DFT results

With RPBE, we obtain for rhombohedral potassium iodate (remark: it relaxed far from the starting structure) an optical permittivity ε$_{opt}$ of 2.78.
With PBEsol, we obtain for wakefieldite (yttrium orthovanadate) an optical permittivity ε$_{opt}$ of 4.30.
With PBE, we obtain for corundum-type Mg$_{4}$Nb$_{2}$O$_{9}$ an optical permittivity ε$_{opt}$ of 4.05.
Calculations on LiF (Fm-3m) with r2SCANh yield an optical permittivity ε$_{opt}$ of 1.97. When it is measured, the electronic permittivity is 1.9 (cubic).
Calculations on rock-salt lead telluride (Fm-3m, no. 225) with revPBE+D3 yield an optical permittivity ε$_{opt}$ of 28.1. Experimentally, it has an electronic permittivity of 33 (300 K).
With r2SCANh, we obtain for monoclinic B$_{4}$C (boron carbide) (Cm, no. 8) an optical permittivity ε$_{opt}$ of 6.56.
Calculations on α-tellurium dioxide with LDA yield an optical permittivity ε$_{opt}$ of 6.17. In the lab, it shows an electronic permittivity of 5.38 (alpha, tetragonal paratellurite, single crystal, along c, 300 K, FT-IR reflectance).
With PBE, we obtain for orthorhombic RbTiO(AsO$_{4}$) (rubidium titanyl arsenate) (Pna2$_{1}$, no. 33) an optical permittivity ε$_{opt}$ of 3.79.
Calculations on monoclinic CaV$_{2}$O$_{6}$ (calcium metavanadate) (C2/m, no. 12) with PBE0 (remark: it relaxed far from the starting structure) yield an optical permittivity ε$_{opt}$ of 3.26.
Calculations on monoclinic Bi$_{4}$O$_{3}$(BO$_{3}$)$_{2}$ (P2$_{1}$/c, no. 14) with PBE yield an optical permittivity ε$_{opt}$ of 5.42.
Calculations on fluorite cadmium fluoride with r2SCANh yield an optical permittivity ε$_{opt}$ of 2.54. In experiments on it, the electronic permittivity is 2.4 (fluorite).
With HSE06, we obtain for gamma-copper(I) bromide (F-43m, no. 216) an optical permittivity ε$_{opt}$ of 4.16. Experiment gives it an electronic permittivity of 4.4 (optical dielectric constant).
Calculations on galena (lead sulfide) with RPBE yield an optical permittivity ε$_{opt}$ of 14.1. Measurements on it find an electronic permittivity of 18.4 (rock-salt).
With BLYP, we obtain for celestine (strontium sulfate) an optical permittivity ε$_{opt}$ of 2.70.
Calculations on EuF2 (Fm-3m) with HSEsol yield an optical permittivity ε$_{opt}$ of 2.48. In experiments on it, the electronic permittivity is 2.42 (fluorite, 80 K).
Calculations on tetragonal Ca$_{2}$ZnSi$_{2}$O$_{7}$ (P-42$_{1}$m, no. 113) with B3LYP yield an optical permittivity ε$_{opt}$ of 2.74.
Calculations on corundum-type Mg4Ta2O9 (P-3c1) with r2SCAN+D3 yield an optical permittivity ε$_{opt}$ of 3.59.
Calculations on orthorhombic SrGa$_{2}$S$_{4}$ (strontium thiogallate) (Fddd, no. 70) with r2SCAN0 yield an optical permittivity ε$_{opt}$ of 4.50.
With revPBE, we obtain for zinc-blende aluminum arsenide (F-43m, no. 216) an optical permittivity ε$_{opt}$ of 9.42. In the lab, it shows an electronic permittivity of 8.16 (sphalerite, extrapolated to high frequency).
With PBE+D3, we obtain for sodium sulfate-V an optical permittivity ε$_{opt}$ of 2.27.
With r2SCAN, we obtain for rock-salt RbI (Fm-3m) (on the r2SCAN+D4 structure) an optical permittivity ε$_{opt}$ of 2.66. In experiments on RbI (Fm-3m), the electronic permittivity is 2.59.
With PBE, we obtain for aragonite calcium carbonate an optical permittivity ε$_{opt}$ of 2.86. In the lab, CaCO3 (R-3c) shows an electronic permittivity of 2.63 (in the basal plane, infrared reflectance).
Calculations on orthorhombic BaTi$_{4}$O$_{9}$ (barium tetratitanate) (Pmmn, no. 59) with BLYP yield an optical permittivity ε$_{opt}$ of 5.62.
With BLYP, we obtain for fluorite ceria an optical permittivity ε$_{opt}$ of 7.97. When CeO2 (Fm-3m) is measured, the electronic permittivity is 5.31 (single crystal, transmissivity and reflectivity).